Al<sub>3</sub>B<sub>5</sub>N<sub>8</sub> [Cm] by r2SCAN -> hole conductivity effective mass (directional harmonic mean) 0.703 m_0
BaAg<sub>2</sub>ZrTe<sub>4</sub> [Cmm2] by SevenNet-l3i5 (machine-learned potential) -> atomic volume 35.9 Å³ per atom
PtSSe, 2D slab, -3% biaxial strain in its plane by PBEsol -> calculated VBM–CBM gap 1.45 eV
BaPbHf2O6 [Pmm2], +2.4% uniaxial strain along [001], other dimensions held by PBEsol -> minimum optical phonon frequency ω<sub>min</sub> at the Γ point (imaginary modes negative) 39.27 1/cm, direction-averaged optical dielectric constant 5.262, long-wavelength index of refraction (isotropic average) 2.294
GaAl2AsSb2 [P3m1] by MS2 -> hole conductivity effective mass (directional harmonic mean) 0.165 m_0
Cu3Au-type ScPt<sub>3</sub> by r2SCAN -> atomic volume 15.8 Å³ per atom [measured: volume = 15.50 Å³/atom (diffraction)]
cubic titanium dihydride by PBEsol -> atomic volume 7.0 Å³ per atom [measured: volume = 7.42 Å³/atom (diffraction)]
Mg2CuZnO4 [Amm2] by MACE-MPA-0 (machine-learned potential) -> minimum optical phonon frequency ω<sub>min</sub> at the Γ point (imaginary modes negative) 59.53 1/cm
NaGe5 [P-421m] by PBEsol -> density of states N(E) averaged over approximately E<sub>F</sub> ± 0.4 eV 0.200 states/eV per atom
alpha-cesium tin triiodide by TPSS -> formation energy -1.06 eV atom⁻¹
Zn<sub>3</sub>InGaO<sub>6</sub> [R3m] by PET-OMAD-S (machine-learned potential) -> atomic volume 11.8 Å³ per atom
K2NiF4-type Ba2RuO4 [I4/mmm], -1% uniaxial strain along [100] by MACE-MPA-0 (machine-learned potential) -> atomic volume 15.9 Å³ per atom
ordered Mg<sub>0.75</sub>Zn<sub>0.25</sub>O [C2/m] by vdW-DF-C09 -> atomic volume 9.6 Å³ per atom
ordered Si<sub>0.5</sub>Ge<sub>0.5</sub> [Pm] by r2SCAN -> transverse elastic wave velocity in the polycrystal 4.003 km/s, θ<sub>D</sub> from the mean sound velocity 474.3 K
Fe<sub>6</sub>PtNi [P4/mmm], -0.75% uniaxial strain along [110] by PBEsol -> magnetization M 2.11 μB/atom
zinc-blende ZnSe [F-43m] by PET-MAD-S 1.6 (machine-learned potential) (remark: without LO-TO splitting) -> highest-frequency Γ mode without LO–TO splitting 209 1/cm [measured: highest zone-centre phonon = 205 cm⁻¹ (zinc blende, powder, 300 K, Raman scattering)]